Benchmark for C6H8N2NiO4S (Cmcm)

Volume. Calculations give 8.47 Å³/atom with r2SCAN+rVV10. Measurements give 8.83 Å³/atom (293 K, diffraction).